- Cd5Te4S (space group R3m, no. 160): derived from HSE06, and from the study of doping limits (r²SCAN+rVV10, against HSE06's band edges) doping-limit window width 1.95 eV
- Zr6Ni16Ge7 (space group Fm-3m), (110) surface: RPBE (remark: on the Zr2Ni8Ge3 side of (110), C next to Zr, O to Ni and Zr, at a higher saddle than the lowest, with the bond at 1.72 Å) transition-state energy E_TS for dissociative adsorption of CO2 with the RPBE functional -1.36 eV
- SmSbO4 (space group P2_1/c, no. 14): DFT-r2SCAN mean atomic volume 13 A^3/atom
- PtTl (space group P6_3/mmc, no. 194): DFT-r2SCAN ρ_calc 15.24 g/cc, energy relative to the most stable decomposition products -43 meV/atom, cohesive energy of the solid 4.07 eV/atom, density of states at the Fermi level 0.30 per eV per atom
- Cu2GeTeS2 (space group Cc): the study of doping limits (r²SCAN+rVV10, against HSE06's band edges) E_F − E_V at the p-type doping limit -0.47 eV, n-type Fermi-level limit below E_C 0.41 eV
- SrPbBr2F2 (space group P4mm, no. 99): DFT-HSE06 E_form -2.5 eV/atom
- MnP-type PdGe (space group Pnma), dilute Cr solute: DFT (LDA) dissolution energy of chromium 0.34 eV, ΔH_sol(Cr) at saturation 0.58 eV, Cr solute misfit volume ΔV -4.2 Å3
- TiNi2Rh (space group P4/mmm), (001) surface: DFT-r2SCAN surface energy γ 2.6 J m⁻²
- HfTe4 (space group P2_1/m, no. 11), carriers: holes: HSE06 with spin-orbit coupling where it matters, averaged at 300 K, over all directions average effective mass of holes with the HSE06 hybrid functional 0.15 m₀
- HfCuGe2 (space group P4/nmm, no. 129): DFT-HSE06 calculated energy gap 0.0 eV [experiment: band gap 0 eV (a metal, no gap)]
- V2SiO5 (space group P-1, no. 2): DFT-HSE06 (remark: the magnetic order is undecided) largest atomic magnetic moment 1.54 Bohr magnetons, magnetization 0.00 T, magnetic energy difference ΔE = E_other − E_FM (lowest-energy other order) -41 meV per magnetic atom
- La2SiO4(CN2) (space group P2_1/c, no. 14): r²SCAN+U, at the ground state's structure estimated energy of the trivalent cerium 5d state below the bottom of the conduction band 0.81 eV
- GdWSi (space group P4/nmm, no. 129): DFT-r2SCAN ρ_calc 10.34 g/cc, energy relative to the most stable decomposition products 106 meV/atom, cohesive energy of the solid 6.02 eV/atom, density of states at the Fermi level 0.45 per eV per atom
- Y2NbCo2 (space group Immm, no. 71): DFT-r2SCAN E_form 0.0 eV/atom
- Tl2CaSe2 (space group R-3m, no. 166): DFT-HSE06 calculated energy gap 1.3 eV
- ScTi2N2 (space group R-3m, no. 166): DFT-r2SCAN K_0 192 GPa
- NaPd3S4 (space group Pm-3n, no. 223), (100) surface: DFT-r2SCAN workfunction 4.8 eV
- orthorhombic PdS2: DFT-HSE06 calculated energy gap 0.9 eV [experiment: band gap 0.7 eV]
- Hf3Cu2 (space group P4_2/mnm, no. 136), no spin: r²SCAN+rVV10 ρ_calc 12.53 g/cc, cohesive energy of the solid 5.75 eV/atom, density of states at the Fermi level 1.475 per eV per atom
- AgCuCdSnSe4 (space group I-4), (101) surface: r²SCAN+rVV10 surface energy γ 0.5 J m⁻²
- RbSrNb2O6 (space group P4/mmm): r²SCAN+rVV10 mean atomic volume 13 A^3/atom
- HgSnBi2 (space group Pmmn, no. 59): r²SCAN+rVV10 elongation of the Wulff shape 1.07, ECS flatness 1.07, dominant facet family's share of the equilibrium crystal shape (ECS) area 17 %, Wulff-shape surface energy Σγ_hkl A_hkl/ΣA_hkl 0.497 J m⁻², 5 nm particle formation energy 0.207 eV/atom, equilibrium morphology sphericity 0.96
- Mg16OTe8S7 (space group I-4, no. 82): HSEsol calculated band gap in the presence of spin-orbit coupling 2.63 eV, ρ_calc 3.29 g/cc, energy relative to the most stable decomposition products 91 meV/atom
- SnGeO4 (space group P-42_1m, no. 113): r²SCAN+rVV10 K_0 230 GPa
- Zr4AgN2 (space group Cmcm, no. 63), elements: metals: DFT-r2SCAN lowest antisite pair formation energy 3.75 eV
- Hf3Se4 (space group P6_3/m, no. 176): r²SCAN+rVV10 mean atomic volume 24 A^3/atom
- Ag4HgGe2S7 (space group Cc, no. 9): DFT-r2SCAN ρ_calc 5.24 g/cc, energy relative to the most stable decomposition products 0 meV/atom, cohesive energy of the solid 3.17 eV/atom [experiment: density 5.321 g/cm³ (monoclinic, X-ray density)]
- La3Rh7As4 (space group C2/m, no. 12), (100) surface: DFT-r2SCAN surface energy γ 1.1 J m⁻²
- Ag5Al (space group C2/m, no. 12): DFT-r2SCAN K_0 107 GPa
- Li3In2 (space group R-3m, no. 166), (01-12) surface: DFT-r2SCAN adsorption energy of the undissociated H2 molecule with the r²SCAN meta-GGA -0.08 eV
- SiTe3 (space group Pnma, no. 62): DFT-HSE06 calculated energy gap 0.5 eV
- Ca2HfO4 (space group Pbca, no. 61), neutral Ca vacancy: DFT-r2SCAN vacancy-induced change in total magnetic moment 2 Bohr magnetons